Computed values

| Compound | Space group | Case | Functional | Remark | Result | measured |
|---|---|---|---|---|---|---|
| HfGa2-type TiAl2 | - | (001)-oriented surface, 12.1 Å film | PET-OMat-S (machine-learned potential) | - | surface energy σ 1.54 J m⁻² | - |
| ordered AlP0.25As0.75 | Amm2 | point defect P_i^{0}, 64-atom cell | DFT (PBEsol) | - | M_tot per cell 1 μB; largest local magnetic moment (spin contribution) 0.112 μB | - |
| MoCr2Si6 | C222 | point defect V_Si^{0} (next to 2 Cr, 3 Mo and 5 Si), 36-atom cell | DFT (PBE) | - | average outward movement of the atoms coordinating the defect site -0.051 Å; maximum host-atom displacement Δr_max 0.191 Å | - |
| TaN | - | film with its surfaces parallel to the (11-20) planes, about 7 Å thick, with W for the outermost Ta | WC | - | D(E) averaged from about 0.2 eV below to about 0.2 eV above E_F 0.508 states/eV per atom | - |
| t-ZrO2 | - | - | DFT (r2SCAN) | - | average volume per atom 11.3 A^3/atom | volume 11.13 Å³/atom (diffraction) |
| Pt3Ag2 | C2/m | (001)-oriented surface, 4.5 Å film | DFT (PBEsol) | - | surface energy σ 1.54 J m⁻² | - |
| TiMoSi2 | - | film with its surfaces parallel to the (100) planes, about 8 Å thick (on the ordered crystal's own axes) | rev-vdW-DF2 | - | work function φ 4.53 eV | - |
| Nb2AlN3 | C2/m | - | DFT (PBEsol) | - | D(E) averaged from about 0.4 eV below to about 0.4 eV above E_F 0.326 states/eV per atom | - |
| PdSbTe | P2_13 | (001)-oriented surface, 13.3 Å film | optB86b-vdW | - | calculated E_g 0.00 eV | bulk PdSbTe (cobaltite type): band gap 0 eV (a metal, no gap) |
| Al2InGaTe3Se | Immm | - | DFT (PBEsol) | doubtful: the cell and its end members may not have kept one structure | enthalpy of mixing ΔH_mix from the Immm end members In3GaTe3Se and Al3GaTe3Se 16.88 meV/atom | - |
| Zr2Ta5C7 | P-1 | vanadium replacing Ta (site 1 of 3), 1 in 10 | DFT (PBE) | - | D(E) averaged from about 0.4 eV below to about 0.4 eV above E_F 0.320 states/eV per atom | - |
| MnP-type WP | Pnma | - | DFT (r2SCAN) | - | D(E) averaged from about 0.2 eV below to about 0.2 eV above E_F 0.362 states/eV per atom | - |
| ordered InSe0.625S0.375 | - | two-dimensional structure | HSE03 | - | valence band maximum below the vacuum level 6.44 eV | - |
| langasite-type Ba3Zn3P2TeO14 | - | point defect Bi_P, 1 in 4 | DFT (PBE) | doubtful | substitution energy 7.67 eV | - |
| ordered Ga0.8Al0.2P | Cm | point defect V_P^{0} (site 4 of 5), 30-atom cell, from the pure elements | DFT (LDA) | doubtful: it includes the strain energy of another functional's geometry | formation energy 3.96 eV | - |
| Ge2N2O | Cmc2_1 | (010)-oriented surface, 8.7 Å film | PBE0@PBE | - | calculated E_g 3.87 eV | - |
| AgP2 | P2_1/c | - | DFT (PBEsol) | - | average volume per atom 18.3 A^3/atom | volume 18.76 Å³/atom (diffraction) |
| PbF2 | P2_12_12_1 | (001)-oriented surface, 12.1 Å film | HSEsol | - | electron affinity χ 2.03 eV | - |
| KN3 | C2/m | - | DFT (LDA) | - | average volume per atom 18.4 A^3/atom | KN3 (I4/mcm): volume 16.62 Å³/atom (diffraction) |
| Y3ScIn4Al4N12 | P3m1 | - | DFT (PBEsol) | - | C33 391.3 GPa; C44 94.85 GPa; frequency of the highest optical mode at Γ in the computed cell 644.0 1/cm; enthalpy of mixing ΔH_mix from the P3m1 end members ScInAlN3 and YInAlN3 6.578 meV/atom; Voigt-Reuss-Hill Poisson ratio ν_VRH 0.286; aggregate compressional wave velocity V_P 7.165 km s⁻¹ | - |
| PbSnS2 | P-1 | point defect V_S^{0} (next to 4 Pb and 2 Sn), 32-atom cell | mBJ | - | calculated max. energy gap near E_F 0.305 eV; calculated electronic gap between occupied and empty levels 0.305 eV | undoped PbSnS2 (Pnma): optical gap 1.05 eV |
| CsI3 | Pnma | (001)-oriented surface, 5.0 Å film | HSE06@PBE | - | calculated lowest direct bandgap 3.023 eV | bulk CsI3 (Pnma): band gap 1.79 eV (single crystal) |
| HfTiSi4 | F222 | - | PET-MAD-S 1.6 (machine-learned potential) | - | average volume per atom 15.1 A^3/atom | - |
| MnFe | Pm-3m | (110) surface, 5.9 Å film | DFT (LDA) | - | D(E) averaged from about 0.2 eV below to about 0.2 eV above E_F 1.736 states/eV per atom; spin polarization near the Fermi level 32.15 %; largest local magnetic moment (spin contribution) 1.690 μB | - |